DFT results

[r2SCAN meta-GGA] Co4RhPt3 (space group R-3m): volume per atom = 13.2 Å^3/atom
[r2SCAN+rVV10] F₈SeTi (space group P-1), NSP calculation: volume per atom = 13.8 Å^3/atom
[r2SCAN meta-GGA] CoZn2In (space group Pnma): volume per atom = 15.2 Å^3/atom
[r2SCAN meta-GGA] MgN₄Ta₂ (space group P-3m1): volume per atom = 12.5 Å^3/atom
[r2SCAN meta-GGA] C₁₁Os₈Ta₁₂ (space group P-3): volume per atom = 12.2 Å^3/atom
[r2SCAN meta-GGA] KLi₃O₄Th (space group Pnma): volume per atom = 13.7 Å^3/atom
[r2SCAN+rVV10] KS₈Sn₄ (space group C2/m): volume per atom = 24.8 Å^3/atom
[r2SCAN+rVV10] ZnFeAl2Te6 (space group P2): volume per atom = 28.9 Å^3/atom
[r2SCAN meta-GGA] CsCuFe₂Se₄ (space group P2): volume per atom = 29.8 Å^3/atom
[r2SCAN meta-GGA] MnN₅Zr₃ (space group C2/m): volume per atom = 11.6 Å^3/atom
[r2SCAN+D4] SbAs (antimony arsenide) (space group C2/m): volume per atom = 27.6 Å^3/atom; vs observed: SbAs (R-3m): volume 25.35 Å³/atom (diffraction)
[r2SCAN+rVV10] CrNb₄S₁₆Ta₁₈W (space group Pm): volume per atom = 18.0 Å^3/atom
[r2SCAN meta-GGA] W5Si2 (space group P4/mmm): volume per atom = 16.0 Å^3/atom
[r2SCAN+rVV10] InTe₃V (space group C2/c): volume per atom = 30.0 Å^3/atom
[r2SCAN+U] Nb₆O₁₁Ti₂ (space group C2/m): volume per atom = 11.9 Å^3/atom
[r2SCAN meta-GGA] Au₃GaO₄ (space group C2): volume per atom = 14.7 Å^3/atom
[r2SCAN meta-GGA] P2ON2F2 (space group Fdd2): volume per atom = 14.2 Å^3/atom
[r2SCAN meta-GGA] AsFeGaO₃Sr₂ (space group P4/nmm): volume per atom = 15.3 Å^3/atom
[DFT (PBEsol)] CoNbV (space group Imma): volume per atom = 13.4 Å^3/atom
[r2SCAN meta-GGA] Ag₂ZnI₄ (silver tetraiodozincate) (space group I-4): volume per atom = 35.9 Å^3/atom
[r2SCAN meta-GGA] B₂₆P₃ (space group P-1): volume per atom = 8.3 Å^3/atom
[r2SCAN0] CsPO3 (space group P-421c): volume per atom = 21.8 Å^3/atom
[r2SCAN meta-GGA] MgIn2SiN4 (space group P42/nnm): volume per atom = 13.2 Å^3/atom
[r2SCAN+rVV10] Mn4HTe2Br3 (space group P3m1): volume per atom = 24.9 Å^3/atom
[r2SCAN+rVV10] ordered CuSe₀.₂S₀.₈ (space group I4/mmm): volume per atom = 14.6 Å^3/atom
[r2SCAN+rVV10] Ag4PtSe3 (space group P-3): volume per atom = 19.8 Å^3/atom
[DFT (PBEsol)] RhTi₂Zr (space group Cmcm): volume per atom = 17.4 Å^3/atom
[r2SCAN+rVV10] Al₂O₄Sn (space group P2₁/c), NSP calculation: volume per atom = 11.2 Å^3/atom
[r2SCAN meta-GGA] CsCl-type rubidium bromide (space group Pm-3m), NSP calculation: volume per atom = 35.2 Å^3/atom; vs observed: RbBr (Fm-3m): volume 40.65 Å³/atom (diffraction)
[r2SCAN meta-GGA] AlF₇Sn (space group P3₁21): volume per atom = 13.7 Å^3/atom
[r2SCAN meta-GGA] AlBa₂MnN₃ (space group C2/c): volume per atom = 18.6 Å^3/atom
[r2SCAN meta-GGA] Ga₂O₅Ta (space group Pca2₁): volume per atom = 11.7 Å^3/atom